GGA-PBEsol run on RuCo (R-3m, No. 166) (remark: not the ground state; doubtful) finished: magnetic moment = 0.28 μB per atom
GGA-PBEsol run on Y3Si6N11 (P4bm, No. 100), -2.25% isotropic strain within the (110) plane finished: electron effective mass = 1.97 electron masses
PBEsol+D3(BJ) run on MgCd2Zn3O6 (Cm, No. 8), P = 10 GPa finished: computed band gap = 0.50 eV
LDA run on Bi2SbS3 (P-3m1, No. 164), P = 1.5 GPa (remark: doubtful) finished: density of states at the Fermi level = 0.503 states/eV per atom
PET-OMat-S (machine-learned potential) run on KSbSe2 (P2/c, No. 13), +1.5% uniaxial deformation along [001] finished: volume = 35.0 Å³ per atom; vs experiment: unstrained KSbSe2 (P-1): volume 30.48 Å³/atom (diffraction)
r²SCAN run on TiSiC2 (P3m1), +1.2% biaxial strain in the (0001) plane finished: computed smallest direct gap = 1.586 eV
r²SCAN run on Mo3WSi8 (Immm) (remark: doubtful: it includes the strain energy of another functional's geometry) finished: formation energy = -0.43 eV per atom
rSCAN run on Al6PAs5 (Pm, No. 6), -4.5% (001) biaxial strain, out-of-plane dimension fixed finished: hole mass (harmonic mean over directions) = 0.300 m_e